potassium nonahydridorhenate (K₂ReH₉) (P-62m, hexagonal), r2SCAN-optimized structure by an optimally tuned hybrid with spin-orbit coupling → calculated E_g 8.0 eV
RbTi2(PO4)3 (R-3c) by DFT-r2SCAN → calculated E_g 3.2 eV
beta-uranium trioxide by AM05 → calculated E_g 1.5 eV [expt.: band gap = 2.17 eV (experimental value quoted from Idriss)]
orthorhombic perovskite terbium scandate by DFT-HSE06 (remark: 4f levels left out) → calculated E_g 6.4 eV [expt.: TbScO3 (Pnma): band gap = 5.61 eV (film, ellipsometry)]
rock-salt rubidium chloride (Fm-3m, cubic) by PBE0 → calculated E_g 6.9 eV [expt.: band gap = 8.3 eV]
rhombohedral lanthanum aluminate by PBE0 → calculated E_g 6.2 eV [expt.: band gap = 5.6 eV (perovskite)]
P-phase sodium niobate by PBE0 → calculated E_g 4.7 eV [expt.: band gap = 3.4 eV (photoconductivity)]
TlGaTe2 (I4/mcm) by revPBE+D3 → calculated E_g 0.1 eV [expt.: band gap = 0.84 eV (thermal gap from electrical transport)]
monoclinic tungsten trioxide (P2₁/c, monoclinic), r2SCAN-optimized structure by an optimally tuned hybrid with spin-orbit coupling → calculated E_g 3.2 eV [expt.: band gap = 2.8 eV (approximate)]
B1 barium selenide by HSEsol → calculated E_g 2.7 eV [expt.: band gap = 3.58 eV]
Tl₂CdSnSe₄ (I-42m, tetragonal), geometry: r2SCAN-rVV10 by an optimally tuned hybrid with spin-orbit coupling → calculated E_g 1.1 eV [expt.: band gap = 1.39 eV (optical)]
In4(P2S6)3 (P21/c), on the r2SCAN+rVV10 structure by mTASK → calculated E_g 3.0 eV
sillenite Bi₁₂GeO₂₀, r2SCAN-optimized structure by G0W0@PBE → calculated E_g 3.6 eV [expt.: band gap = 3.2 eV]
silver niobate (AgNbO₃) (Pbcm, orthorhombic) by r²SCAN0 → calculated E_g 4.3 eV [expt.: optical gap = 2.8 eV (roughly, at an unstated temperature, by optical absorption, on a polycrystal)]
alpha-cadmium arsenide (I4₁/acd, tetragonal) by PBE0 → calculated E_g 0.5 eV [expt.: optical gap = 0.08 eV (5 K, infrared reflectivity)]
spinel cadmium indate (Fd-3m, cubic), r2SCAN-optimized structure by HISS → calculated E_g 3.5 eV
mixed-valence perovskite CsAuI₃ by r²SCAN+D3 → calculated E_g 0.6 eV [expt.: band gap = 1.06 eV (powder, optical absorption edge)]
pyrite cobalt disulfide by RPBE → calculated E_g 0.0 eV [expt.: band gap = 0 eV (a metal, no gap)]
La₃CuO₂S₃ (Pnma, orthorhombic), r2SCAN-optimized structure by CAM-B3LYP → calculated E_g 4.7 eV
K₃Nb₂AsSe₁₁ (Cc, monoclinic), geometry: r2SCAN-rVV10 by TASK → calculated E_g 1.8 eV
double perovskite cesium sodium iron chloride (Fm-3m, cubic) by r²SCAN0 → calculated E_g 4.4 eV [expt.: band gap = 2.07 eV]
cryolite-type potassium hexafluoroyttrate (P2₁/c, monoclinic) by r²SCANh → calculated E_g 8.4 eV
chalcopyrite copper indium sulfide by HSE06+D3 → calculated E_g 1.4 eV [expt.: band gap = 1.5 eV (chalcopyrite)]
TlInP2Se6 (P-1) by PBE0 (remark: it relaxed far from the starting structure) → calculated E_g 3.0 eV